Crystal  Space group  System  Method  Remark  Result  experiment
TiZrPbCaO6  Amm2, no. 38  -  PBEsol  doubtful  orientationally averaged effective hole mass (harmonic average) 1.701 m0  -
ZrTi2Si2Ge  Cmmm  at 15 GPa  PBE  -  cell volume per atom 14.7 Å³/atom  -
MoSSe  P63mc  -  optB88-vdW  -  cell volume per atom 19.8 Å³/atom  -
orthorhombic bismuth orthovanadate  -  -  r²SCAN  -  cell volume per atom 13.3 Å³/atom  volume = 13.51 Å³/atom (diffraction)
aluminium tantalate  C2/m, no. 12  -1% [010] uniaxial strain  PET-OMat-S+D3(BJ) (machine-learned potential)  -  cell volume per atom 11.9 Å³/atom  unstrained AlTaO4 (C2/m): volume = 11.73 Å³/atom (diffraction)
AgKH2O2  Pma2, no. 28  -  PBEsol  -  ρ_calc 4.205 g/cm³; average distance from each atom to its closest neighbor 1.476 angstrom; unit cell dimension a 6.990 angstrom; b-axis length 6.616 angstrom; c lattice constant 3.091 angstrom; ⟨d⟩ from the K site to its 10 NNs 2.772 angstrom  -
Zn3Au  R-3m, no. 166  -  PET-OMAD-S (machine-learned potential)  -  heat of formation -0.07 eV atom⁻¹  Zn3Au (Pm-3n): formation enthalpy = -93.8 kJ/mol, or -0.243 eV/atom (298 K)
LaZr3Si4  Pm  -1.5% biaxial strain in the (001) plane  PBEsol  -  mean density of states in a window of roughly ±0.2 eV centred on E_F 0.440 states/eV per atom  -
oldhamite (calcium sulphide)  -  P = 1 GPa  HSE06@PBE  -  computed direct gap E_g,dir 4.451 eV  CaS (NaCl type, Fm-3m) at ambient pressure: smallest direct gap = 5.34 eV (single crystal, 2 K, direct gap at X point)
cuprous bromide  F-43m, no. 216  constrained to the CuCl lattice  PBE  -  compression modulus 93 GPa  unstrained CuBr (zincblende, F-43m): bulk modulus = 39 GPa
MoHfC2  R-3m, no. 166  -  PBEsol  -  ρ_calc 11.17 g/cm³; average distance from each atom to its closest neighbor 2.212 angstrom; unit cell dimension a 3.148 angstrom; c lattice constant 15.51 angstrom; ⟨d⟩ from the Mo site to its 6 NNs 2.194 angstrom  -
Cd3Al3InSc2O12  Cm, no. 8  -  SevenNet-0 (machine-learned potential)  -  compression modulus 151 GPa  -
Ta2O5  I4/mmm  -  HSE06@PBE  -  computed direct gap E_g,dir 3.455 eV  Ta2O5 (Amm2): band gap = 4.0 eV (powder, diffuse reflectance)
BiBa3Na3P2  P-6, no. 174  [0001]–[11-20] shear strain: +5.4%  PBEsol  -  electron effective mass 0.20 m0  -
NiMnCoFe  Pmmm, no. 47  -  PET-OMat-S (machine-learned potential)  -  cell volume per atom 10.8 Å³/atom  -
TaZrSiGe  Pmn21, no. 31  -  PBE  -  cell volume per atom 17.6 Å³/atom  -